{"compound": "La2CoSnO6", "space_group": "Fm-3m", "system": "at 10 GPa", "method": "WC", "magnetic moment [μB per atom]": 0.0}
{"compound": "GdCuSn", "space_group": "P63mc", "system": "+2% uniaxial deformation along [1-100]", "method": "DFT-PBEsol", "magnetic moment [μB per atom]": 2.4}
{"compound": "ZrVSe4", "space_group": "Pc", "method": "DFT (LDA)", "magnetic moment [μB per atom]": 0.2}
{"compound": "BaMnSb2", "space_group": "I4/mmm", "system": "+1.5% uniaxial deformation along [110]", "method": "DFT-PBEsol", "magnetic moment [μB per atom]": 0.0}
{"compound": "Zr2VC", "space_group": "P63/mmc", "method": "DFT-PBEsol", "magnetic moment [μB per atom]": 0.3}
{"compound": "Co2Cr3O8", "space_group": "P63mc", "method": "DFT-r2SCAN", "magnetic moment [μB per atom]": 0.3}
{"compound": "Fe5ZnO8", "space_group": "F-43m", "system": "-0.5% uniaxial deformation along [111]", "observed": "unstrained Zn0.5Fe2.5O4 (alloy, spinel, Fd-3m): saturation moment per atom = 0.829 μB", "method": "DFT-PBEsol", "remark": "not the ground state", "magnetic moment [μB per atom]": 0.6}
{"compound": "PdFe", "space_group": "Pm-3m", "observed": "Fe0.5Pd0.5 (alloy, Fm-3m): saturation moment per atom = 1.586 μB", "method": "DFT-PBE", "remark": "not the ground state", "magnetic moment [μB per atom]": 1.7}
{"compound": "CdMnSiO5", "space_group": "C2/c", "method": "DFT-r2SCAN", "magnetic moment [μB per atom]": 0.4}
{"compound": "MnGeSSe", "space_group": "Pm", "method": "rev-vdW-DF2", "magnetic moment [μB per atom]": 1.2}
{"compound": "Y8CrIn3", "space_group": "P63mc", "method": "DFT-PBE", "magnetic moment [μB per atom]": 0.2}
{"compound": "alpha-HFeO2", "system": "+0.75% biaxial strain parallel to (001)", "method": "DFT-PBE", "remark": "not the ground state; doubtful", "magnetic moment [μB per atom]": 1.1}
{"compound": "LaCrSb3", "space_group": "Pbcm", "observed": "net moment = 0.322 μB/atom (roughly, in 5 T along the easy axis, at 2 K, by SQUID magnetometry, on a single crystal)", "method": "DFT-r2SCAN", "magnetic moment [μB per atom]": 0.5}
{"compound": "PdNi", "space_group": "Pmmn", "system": "AFM, alternating (010) planes", "method": "DFT-r2SCAN", "magnetic moment [μB per atom]": 0.0}
{"compound": "MnOBr", "system": "2D slab", "method": "r²SCAN+rVV10", "magnetic moment [μB per atom]": 1.3}
{"compound": "B2 FeCo", "space_group": "Pm-3m", "observed": "saturation moment per atom = 2.42 μB (ordered alloy)", "method": "DFT-r2SCAN", "magnetic moment [μB per atom]": 2.4}
{"compound": "KLaRu2O6", "space_group": "I-42m", "system": "+0.75% biaxial strain parallel to (001)", "method": "DFT-PBEsol", "magnetic moment [μB per atom]": 0.1}
{"compound": "CdMn2O4", "space_group": "I41/a", "system": "lattice parameters set to MgMn2O4 values", "method": "DFT-PBEsol", "magnetic moment [μB per atom]": 1.1}
{"compound": "Ba3SrCo2O6", "space_group": "Cc", "method": "DFT-r2SCAN", "magnetic moment [μB per atom]": 0.0}
{"compound": "EuSnNAs", "space_group": "P3m1", "method": "DFT-PBE", "magnetic moment [μB per atom]": 1.8}
{"compound": "TaTiO4", "space_group": "Cmmm", "method": "revPBE", "magnetic moment [μB per atom]": 0.1}
{"compound": "yavapaiite-type BaMoP2O8", "method": "DFT-PBEsol", "magnetic moment [μB per atom]": 0.2}
{"compound": "Nb2CrMnP2", "space_group": "Pmn21", "system": "shear strain of +4.5% between the [100] and [010] directions", "method": "DFT-PBEsol", "magnetic moment [μB per atom]": 0.5}
{"compound": "K2Ti3VO9", "space_group": "C2/m", "method": "PBE+U", "magnetic moment [μB per atom]": 0.1}